PET-OMat-S (machine-learned potential) run on InGaPAs (P3m1), -2% uniaxial strain along [0001] finished: energy relative to the unstrained cell = 3.605 meV/atom, uniaxial stress, positive in tension = -2.329 GPa
PET-OMat-S (machine-learned potential) run on NaHgBr2 (sodium mercury bromide) (R-3m) finished: formation energy = -0.90 eV/atom
PBE run on SrNi2Ge2 (strontium nickel germanide) (I4/mmm) finished: formation energy = -0.51 eV/atom
LDA run on RbFeCl3 (P63/mmc) finished: density of states within about 0.2 eV of the Fermi level = 1.158 states/eV per atom, spin polarisation near the Fermi level = -100 %, largest spin moment on one atom = 3.413 μB; vs experimental value: ordered moment 2 μB (for Fe, 1.6 K, neutron powder diffraction)